DFT results

Q: What does PBE+D3(BJ) give for VSn2Se6 (space group P-3m1) (+2.25% shear strain between [11-20] and [0001])?
A: The density of states within about 0.2 eV of the Fermi level is 0.366 states/eV per atom, the spin polarisation near the Fermi level is 69.00 %, the largest spin moment on one atom is 1.451 μB, the energy relative to the unstrained cell is 0.446 meV/atom and the shear stress is 0.269 GPa.

Q: What does PBEsol give for Ag1 In1 Ni2 (space group F-43m)?
A: The density of states within about 0.2 eV of the Fermi level is 0.615 states/eV per atom and the mean Fermi velocity is 5.587 10⁵ m/s.

Q: What does RPBE give for Ni2CuZn3 (space group P4/mmm)?
A: The density of states within about 0.2 eV of the Fermi level is 0.424 states/eV per atom.

As measured, unstrained LaMn2Ge2 (I4/mmm) has an ordered moment of 3 μB (for Mn, 2 K, neutron diffraction).
Q: What does PBEsol give for LaMn2Ge2 (space group I4/mmm) (-1.5% biaxial strain in the (001) plane)?
A: The density of states within about 0.2 eV of the Fermi level is 0.663 states/eV per atom, the spin polarisation near the Fermi level is -32.14 % and the largest spin moment on one atom is 2.185 μB.

Task: estimate the PBEsol result for Li2 Pd1 Pt1 Zn4 (space group R-3m) (uniaxial strain ∥ [11-20]: -1%).
Answer: density of states within about 0.2 eV of the Fermi level 0.294 states/eV per atom, energy relative to the unstrained cell 0.350 meV/atom and uniaxial stress, positive in tension -0.390 GPa

Q: What does LAK give for ordered NiGe0.5Si0.5 (space group Pmc21)?
A: The density of states within about 0.2 eV of the Fermi level is 0.264 states/eV per atom.

Task: estimate the rev-vdW-DF2 result for Mo1 Ta1 Te4 (space group P-6m2) (+1% isotropic strain within the (0001) plane).
Answer: density of states within about 0.2 eV of the Fermi level 0.542 states/eV per atom, energy relative to the unstrained cell 2.032 meV/atom and mean in-plane stress, positive in tension 1.339 GPa

Task: estimate the r2SCAN+rVV10 result for ordered Sn1.5Si1.5C2 (space group P1).
Answer: density of states within about 0.2 eV of the Fermi level 0.226 states/eV per atom

Task: estimate the LAK result for Hf1 Si4 Ta1 Ti2 (space group Pmmm).
Answer: density of states within about 0.2 eV of the Fermi level 0.514 states/eV per atom

Task: estimate the optB86b-vdW result for Se3 Ta1 Te1 W1 (space group P3m1) (uniaxial strain ∥ [11-20]: -2.4%).
Answer: density of states within about 0.2 eV of the Fermi level 0.668 states/eV per atom

Q: What does PBEsol give for a 2D sheet of P1 S4 Ti1?
A: The density of states within about 0.2 eV of the Fermi level is 0.361 states/eV per atom, the spin polarisation near the Fermi level is 1.51 % and the largest spin moment on one atom is 0.331 μB.

Q: What does PBE+D3(BJ) give for VSnTe4 (space group P-3m1)?
A: The density of states within about 0.2 eV of the Fermi level is 0.695 states/eV per atom, the spin polarisation near the Fermi level is 59.31 % and the largest spin moment on one atom is 1.614 μB.

Q: What does r2SCAN give for C1 Nd1 Rh3 (space group Pm-3m) (remark: doubtful)?
A: The density of states within about 0.2 eV of the Fermi level is 0.150 states/eV per atom.

In experiments on Pt (Fm-3m), the plasma energy is 5.15 eV (Drude fit by eye to infrared optical constants).
Task: estimate the PBEsol result for Pt (space group Fm-3m).
Answer: density of states within about 0.2 eV of the Fermi level 1.800 states/eV per atom, mean Fermi velocity 4.329 10⁵ m/s, Drude plasma energy (mean over directions) 8.874 eV and resistivity times mean free path, ρλ (mean over directions) 3.434 10⁻¹⁶ Ω m²

Q: What does PBEsol give for C1 Cr1 N1 Ti1 (space group P4/mmm)?
A: The density of states within about 0.2 eV of the Fermi level is 0.726 states/eV per atom, the mean Fermi velocity is 2.986 10⁵ m/s, the spin polarisation near the Fermi level is 34.51 %, the shear modulus (Hill average) is 176.2 GPa, the Young's modulus (Hill average) is 432.0 GPa and the elastic constant C11 is 473.7 GPa.

Task: estimate the r2SCAN result for As1 Cu1 Li2 (space group Fm-3m).
Answer: density of states within about 0.2 eV of the Fermi level 0.272 states/eV per atom and mean Fermi velocity 5.549 10⁵ m/s

Q: What does PBEsol give for Mg (space group Im-3m)?
A: The density of states within about 0.2 eV of the Fermi level is 0.424 states/eV per atom, the mean Fermi velocity is 11.27 10⁵ m/s, the elastic constant C11 is 35.26 GPa, the elastic constant C12 is 37.71 GPa and the elastic constant C44 is 31.95 GPa.

Task: estimate the LAK result for Al1 Ti1 (space group P4/nmm).
Answer: density of states within about 0.2 eV of the Fermi level 0.924 states/eV per atom and mean Fermi velocity 2.977 10⁵ m/s

Task: estimate the LDA (VWN) result for Hf2TaSe6 (space group P-3m1).
Answer: density of states within about 0.2 eV of the Fermi level 0.309 states/eV per atom

Q: What does r2SCAN give for ordered Co2Hf0.5Zr0.5Si2 (space group Cmmm) (uniaxial ε_[010] = +3%, ε_⊥ = 0)?
A: The density of states within about 0.2 eV of the Fermi level is 0.455 states/eV per atom.

Q: What does revTPSS give for Bi1 K2 Nb1 O6 (space group Pmm2) (remark: doubtful)?
A: The density of states within about 0.2 eV of the Fermi level is 0.117 states/eV per atom.

Task: estimate the PBEsol result for NiPd (space group P-6m2) (on the lattice of NiCu).
Answer: density of states within about 0.2 eV of the Fermi level 1.597 states/eV per atom, mean Fermi velocity 2.659 10⁵ m/s, spin polarisation near the Fermi level -71.24 %, largest spin moment on one atom 0.711 μB, Drude plasma energy (mean over directions) 7.339 eV and Drude plasma energy (in the basal plane) 7.499 eV

Task: estimate the PW91 result for L12 LuAl3 (same cell size and shape as LuGa3).
Answer: density of states within about 0.2 eV of the Fermi level 0.352 states/eV per atom

Q: What does rev-vdW-DF2 give for Pt1 S2 Se4 Ti2 (space group P3m1)?
A: The density of states within about 0.2 eV of the Fermi level is 0.259 states/eV per atom.